Simulation summary

formula  space group  case  theory  remark  result  experimental value
MoCl6  P-31m  under an applied pressure of 0.5 GPa  mBJ  -  conduction-band effective mass 1.62 m_0  -
monoclinic Cu2GeS3  Cc  -  HSE  -  computed bandgap 1.21 eV  band gap = 1.59 eV (exciton photoluminescence)
Ge3SiC6  R3m  -  GFN1-xTB (tight binding)  -  density of electronic states g(E) within roughly 0.2 eV on either side of the Fermi level 0.157 states/eV per atom  -
MgSi2  P42/mnm  -  LDA  -  density of electronic states g(E) within roughly 0.2 eV on either side of the Fermi level 0.498 states/eV per atom  -
Sc2Co3Si  P63/mmc  -  WC  doubtful: it includes the strain energy of another functional's geometry  formation energy per atom -0.64 eV atom⁻¹  -
lead difluoride  P4/nmm  -  HISS  -  computed Eg (direct) 5.910 eV  PbF2 (Fm-3m): band gap = 5.84 eV (298 K, reflectance)
Zn2Ni4CoFeC2  I4/mmm  -  PET-OMat-S (machine-learned potential)  -  formation energy per atom -0.07 eV atom⁻¹  -
Bi2Ga2Au5Ni  P3m1  -  r²SCAN  -  computed bandgap 0.00 eV  -
NbPbNO2  P4/mmm  under an applied pressure of 6 GPa  MACE-MPA-0 (machine-learned potential)  -  volume 13.5 Å³ per atom  -
Co2Cu4AgAl  Pmm2  -  PBEsol+DMFT  -  computed bandgap 0.00 eV  -
InBiSb2Te6  Imm2  -  GGA-PBEsol  -  density of electronic states g(E) within roughly 0.2 eV on either side of the Fermi level 0.461 states/eV per atom  -
Ni3ZrGe2Si2  Pm  -  mBEEF  doubtful: it includes the strain energy of another functional's geometry  formation energy per atom -0.36 eV atom⁻¹  -
brownmillerite Fe2Sr2O5  Pbcm  +0.8% uniaxial strain parallel to [010]  rigid-ion Morse (force field)  doubtful: it relaxed to a cell whose proportions differ from the given one's by over 8%  strain-induced change in total energy 0.260 meV atom⁻¹; uniaxial stress (+ tensile, − compressive) 0.814 GPa  -
FePd2Ni6  C2/m  -  r²SCAN  -  computed bandgap 0.00 eV  -
Ta2Y4O11  P-1  -  r²SCAN  doubtful  reciprocal of the direction-averaged inverse hole effective mass 3.705 m_0  -
MgSbS2I  C2/m  -  r2SCAN+D3(BJ)  doubtful: it includes the strain energy of another functional's geometry  formation energy per atom -0.99 eV atom⁻¹  -
Pt6PdNiGe4  Pm  -  optPBE-vdW  -  volume 15.9 Å³ per atom  -
CO2  P42/mnm  at 1 GPa  r²SCAN  -  conduction-band effective mass 0.69 m_0  -
Zr4Ru2NiGa  R-3m  -  SevenNet-0 (machine-learned potential)  -  wavenumber of the lowest-lying optical phonon at the Brillouin zone centre (negative if imaginary) 33.27 cm^-1  -
Ga4CdP4Se  Cm  -  HSE  -  formation energy per atom -0.51 eV atom⁻¹  -
Ag5Hf  P4/mmm  -  r²SCAN  -  density of electronic states g(E) within roughly 0.2 eV on either side of the Fermi level 0.524 states/eV per atom  -
Sn3S5Te  P3m1  keeping the Zr3S5Te lattice  TM  -  density of electronic states g(E) within roughly 0.2 eV on either side of the Fermi level 0.178 states/eV per atom  -
Nb2WS6  P-6m2  under an applied pressure of 2 GPa  LAK  -  density of electronic states g(E) within roughly 0.2 eV on either side of the Fermi level 0.561 states/eV per atom  -
Co2Pt3Ni2  I4mm  +1.2% uniaxial strain along [110]  SOGGA  -  density of electronic states g(E) within roughly 0.2 eV on either side of the Fermi level 1.193 states/eV per atom; spin polarisation in the vicinity of the Fermi level -61.97 %; maximum site-projected spin moment 1.955 μB  -
SiCl3  R-3  under an applied pressure of 1 GPa  HSE06+D3  -  volume 27.7 Å³ per atom  -
Ga6Ni2Co3Rh  I4/mmm  biaxially strained by -1.5% in the (110) plane  r²SCAN  -  volume 12.1 Å³ per atom  -
Pb2HfSnO6  Fm-3m  -  HSE  -  conduction-band effective mass 0.29 m_0  -
Al3InSbAs3  P1  -  r²SCAN  -  GH 36.94 GPa; Young's modulus (Voigt–Reuss–Hill average) 93.20 GPa; Hill-averaged Poisson ratio 0.262; Vickers hardness HV from an empirical formula 5.578 GPa; polycrystalline longitudinal sound velocity 5.115 km s⁻¹  -
CoSmSi  P4/nmm  under an applied pressure of 6 GPa  PBEsol+SOC  -  magnetic moment per atom 1.95 μB/atom  -
CoI3  C2/m  +1.6% uniaxial strain along [010]  r2SCAN+rVV10  -  cell parameter a 6.628 Å; lattice constant b 11.69 Å; unit cell dimension c 6.783 Å; D_calc 5.822 g/cm3; nearest-neighbor distance averaged over all atoms 2.594 Å; shortest bond length from I to its first coordination sphere 2.589 Å  -
VNiO4  C2/m  -1.5% uniaxial strain parallel to [010]  GGA-PBEsol  -  density of electronic states g(E) within roughly 0.4 eV on either side of the Fermi level 0.364 states/eV per atom; spin polarisation in the vicinity of the Fermi level 30.13 %; maximum site-projected spin moment 0.415 μB  -
Pb2WMoHf4  P4/mmm  (100) plane strained biaxially by +3%, remaining dimensions unchanged  GGA-PBEsol  doubtful  strain-induced change in total energy 27.43 meV atom⁻¹  -